1. TaWSe₂Te₂ [P6̄m2]: rev-vdW-DF2 density of states within about 0.2 eV of the Fermi energy 0.547 states/eV per atom
2. chromium niobium selenide (CrNbSe₄), atomically thin sheet, under an in-plane biaxial strain of +1.2%: revPBE magnetic moment per atom 0.50 μ_B/atom
3. ordered TiCl₁.₅Br₁.₅, atomically thin sheet, under an in-plane biaxial strain of +0.5%: HSE06 magnetic moment per atom 0.25 μ_B/atom
4. ordered Si₀.₂₅Ge₀.₇₅ [P4̄m2]: SevenNet-l3i5 (machine-learned potential) single-crystal elastic constant C44 36.18 GPa, Poisson's ratio (Voigt–Reuss–Hill average) 0.300, hardness (Vickers, empirical estimate) 5.035 GPa, polycrystalline longitudinal elastic wave velocity vl 5.110 km s⁻¹, vt (polycrystal) 2.730 km s⁻¹, Debye temperature from elastic wave velocities 320.1 K
5. ZrZn₄Sb₂As₂ [P4/mmm], (001) biaxial strain, ε = +3%: PBEsol density of states within about 0.2 eV of the Fermi energy 0.300 states/eV per atom, direction-averaged in-plane stress σip (positive for tension) 3.182 GPa
6. YCuOS [R3m]: optB88-vdW (remark: doubtful) directional harmonic mean hole mass ⟨1/mh*⟩⁻¹ 0.366 m₀
7. strontium platinum arsenide (SrPtAs) [P6₃/mmc], -1.2% uniaxial deformation along [11̄00]: PET-OMat-S (machine-learned potential) total energy per atom referenced to zero strain 0.758 meV per atom, uniaxial tensile stress (negative in compression) -0.816 GPa
8. indium gallium aluminum phosphide (InGa₃Al₂P₆) [Pm]: PBE frequency of the lowest Γ-point optical mode (negative values denote imaginary frequencies) 63.29 1/cm, mean clamped-ion dielectric constant 9.844, orientationally averaged refractive index in the long-wavelength limit 3.138
9. NaCl-type silver monochloride: PBEsol Hill-averaged shear modulus GH 7.78 GPa, VRH Young's modulus 22.32 GPa, single-crystal elastic constant C11 77.46 GPa, single-crystal elastic constant C12 45.75 GPa, single-crystal elastic constant C44 4.62 GPa; vs lab value: shear modulus = 7.1 GPa, Young's modulus = 20 GPa, C11 = 60 GPa (single crystal, 298 K), C12 = 36.46 GPa (single crystal, 300 K), C44 = 6.25 GPa (single crystal, 293 K, ultrasonic)
10. ordered Ge₀.₂₅Si₀.₇₅ [P2/m], (100) biaxial strain, ε = -1.6%: r2SCAN (remark: without LO-TO splitting) highest phonon wavenumber at q = 0 (without LO–TO splitting) 518 1/cm; vs lab value: Ge0.25Si0.75 (diamond-type random alloy, Fd-3m): highest zone-centre phonon = 502 cm⁻¹ (film, 300 K, Raman scattering)
11. PtPdGeSi [P4mm]: SCAN density of states within about 0.2 eV of the Fermi energy 0.168 states/eV per atom, mean magnitude of the group velocity on the Fermi surface 8.509 10⁵ m/s
12. KLaTi2O6 [Amm2]: PBE static dielectric constant κ 278.0